Calculated properties

compound  space group  method  volume [Å³/atom]  lab value
orthorhombic mercuric amidochloride  Pmma, No. 51  r2SCAN+D3  15  -
1T-tantalum carbosulfide  P-3m1, No. 164  r2SCAN+D3  16  -
monoclinic LaHgI3Br2  Pm, No. 6  r2SCAN+rVV10  40  -
tetragonal VSiAs  I4mm, No. 107  r2SCAN meta-GGA  14  -
Zr2Ta3Al  R-3c  r2SCAN meta-GGA  20  -
rhombohedral Li2IrPd  R-3m, No. 166  r2SCAN meta-GGA  13  -
Li3Ga2  R-3m  r2SCAN+rVV10  15  volume 15.30 Å³/atom (diffraction)
tetragonal tungsten thiotetrabromide  I4, No. 79  optB86b-vdW  30  WSBr4 (P21/c): volume 29.21 Å³/atom (diffraction)
hexagonal LaPtSb  P6_3mc, No. 186  r2SCAN meta-GGA  26  -
monoclinic CuZnS4  P2_1/c, No. 14  r2SCAN meta-GGA  17  -
Sn2OS  P4/nmm  optB86b-vdW  22  -
Ag2HgI4  P21  r2SCAN meta-GGA  38  Ag2HgI4 (I-4): volume 36.01 Å³/atom (diffraction)